How well do first-principles methods describe C4H8Br2CdO4Pb2 (P-1)?

Volume: measured: 14.27 Å³/atom (293 K, diffraction) | calculated: r²SCAN+rVV10 13.67 Å³/atom